Calculated properties

Bi4Gd4CaO13 (C2/m, No. 12); r2SCAN; volume 18.6 Å³ per atom
Y6Hf12Ga4N9 (C2/m); r2SCAN; volume 16.3 Å³ per atom
MoMn3CoN5 (P63mc, No. 186); r2SCAN; volume 9.2 Å³ per atom
ScCoC2 (Amm2); r2SCAN; volume 10.4 Å³ per atom
Tl4TiO4 (I41/a); r2SCAN+rVV10; volume 22.8 Å³ per atom
Co5As2 (P63cm, No. 185); r2SCAN; volume 11.6 Å³ per atom
sodium orthotitanate (Cmcm, No. 63); PBE0; volume 14.0 Å³ per atom
Sr23SiO24 (Cm, No. 8); r2SCAN; volume 17.2 Å³ per atom
Ta2ZrC3 (Immm, No. 71); r2SCAN+rVV10; volume 11.6 Å³ per atom
Al4SbAs3 (I-42m); r2SCAN+rVV10; volume 24.2 Å³ per atom
dilead trioxide (P-31m, No. 162); r2SCAN; volume 25.5 Å³ per atom; vs expt.: Pb2O3 (P21/c): volume 15.28 Å³/atom (diffraction)
Au3Ti8N6 (R-3m); r2SCAN; volume 11.8 Å³ per atom